Computed values

Compound & Symmetry & System & Theory & Remark & Result & experimental value \\
\hline
Rb4HfTe4 (110) & I-42m & thickness t = 15.7 Å & DFT-PBEsol & - & CBM depth below vacuum 1.96 eV & - \\
CoAl5 & P-3m1 & gallium-for-aluminum substitution (Ga_Al) (site 2 of 3), substituted fraction x = 1/20 & SevenNet-0 (machine-learned potential) & - & substitutional energy 0.28 eV & - \\
BaCoSe2O8 & R-3 & sulfur-for-oxygen substitution (S_O) (4-fold site), substituted fraction x = 1/24 & BEEF-vdW & doubtful: it includes the strain energy of another functional's geometry & substitutional energy 2.26 eV & - \\
Pt3Al (311) & Pm-3m & thickness t = 5.8 Å & HISS & doubtful: it includes the strain energy of another functional's geometry & surface energy σ 2.16 J/m2 & - \\
Hf3RuPd2 & P4/mmm & (110) surface, 9.0 Å film & PET-OMat-S (machine-learned potential) & - & surface energy σ 1.45 J/m2 & - \\
Pd5Se2 (001) & C2/c & thickness t = 13.6 Å & optB88-vdW & - & E_vac − E_F 5.06 eV & - \\
La2ScTiO6 (010) & P2_1/c & thickness t = 11.3 Å & DFT-r2SCAN & - & surface energy σ 1.19 J/m2 & - \\
VCoGe (010) & Pnma & thickness t = 3.6 Å & DFT-r2SCAN & - & E_vac − E_F 4.71 eV & - \\
Pt2Pd5 (001) & C2/m & thickness t = 18.2 Å & HSE12s & doubtful: it includes the strain energy of another functional's geometry & surface energy σ 1.52 J/m2 & - \\
La2YRhPd2Sn3 (010) & Amm2 & thickness t = 13.1 Å & DFT-PBEsol & - & E_vac − E_F 2.78 eV & - \\
Ti2InN & R-3m & - & DFT-PBEsol & - & density of states within about 0.2 eV of the Fermi energy 0.671 states/eV per atom; average v_F 2.440 10⁵ m/s & - \\
WB2 & R-3m & - & PET-OMat-S (machine-learned potential) & - & volume per atom 9.2 Å³/atom & WB2 (P6/mmm): volume = 8.03 Å³/atom (diffraction) \\